Ba3Dy4O9 (R3): theory against experiment

Volume. Calculations give 17.01 Å³/atom with r2SCAN. Experiment gives 17.13 Å³/atom (diffraction).